the cesium rubidium copper oxide CsRb3Cu2O4 (Amm2) was studied in SevenNet-l3i5 (machine-learned potential), where its V/N equals 24 A^3/atom.
the ruthenium palladium platinum germanide RuPd2PtGe2 (P-4m2) was studied in DFT-PBEsol, where its V/N equals 15 A^3/atom.
Within DFT-HSE06, Ni2Cl5F3 (Cm) (remark: not the ground state; doubtful) is found to have a V/N of 24 A^3/atom.
Within revTPSS, the cadmium magnesium telluride CdMg3Te4 (Pmm2) is found to have a V/N of 34 A^3/atom.
Within PET-MAD-S 1.6 (machine-learned potential), RbLiGeF6 (P312) is found to have a V/N of 15 A^3/atom.
Within r²SCAN+D4, InAl3AsSb3 (Cm) is found to have a V/N of 29 A^3/atom.
PtTeI2 (P21/m) was studied in r²SCAN+rVV10, where its V/N equals 33 A^3/atom.
When unstrained InP (F-43m) is measured, the volume is 25.03 Å³/atom (diffraction). Within MACE-MPA-0 (machine-learned potential), wurtzite InP (P63mc) (-0.8% uniaxial strain along [11-20]) is found to have a V/N of 27 A^3/atom.
In the lab, BP (F-43m) shows a volume of 11.77 Å³/atom (diffraction). Within OFR2, BP (R-3m) is found to have a V/N of 12 A^3/atom.
Within DFT-PBEsol, zinc-blende AlP (F-43m) is found to have a V/N of 20 A^3/atom.
When LuNi4Sn (F-43m) is measured, the volume is 14.18 Å³/atom (diffraction). the Lu-Ni-Sn compound LuNi4Sn (F-43m) was studied in PET-OMat-S (machine-learned potential), where its V/N equals 14 A^3/atom.
Hg2GeSiSb4 (I-4) was studied in DFT-HSE06, where its V/N equals 31 A^3/atom.
Within DFT-r2SCAN, the lithium copper titanium selenide LiCu3TiSe4 (P-43m) is found to have a V/N of 21 A^3/atom.
Within PET-MAD-S 1.6+D3(BJ) (machine-learned potential), the potassium lithium magnesium telluride KLiMgTe2 (I-4m2) is found to have a V/N of 30 A^3/atom.
Experimentally, Pd3Sn (Pm-3m) has a volume of 15.61 Å³/atom (diffraction). atokite (Pd3Sn) was studied in rev-vdW-DF2, where its V/N equals 17 A^3/atom.
the Cu-Pt compound CuPt (P4/mmm) was studied in DFT-HSE06, where its V/N equals 14 A^3/atom.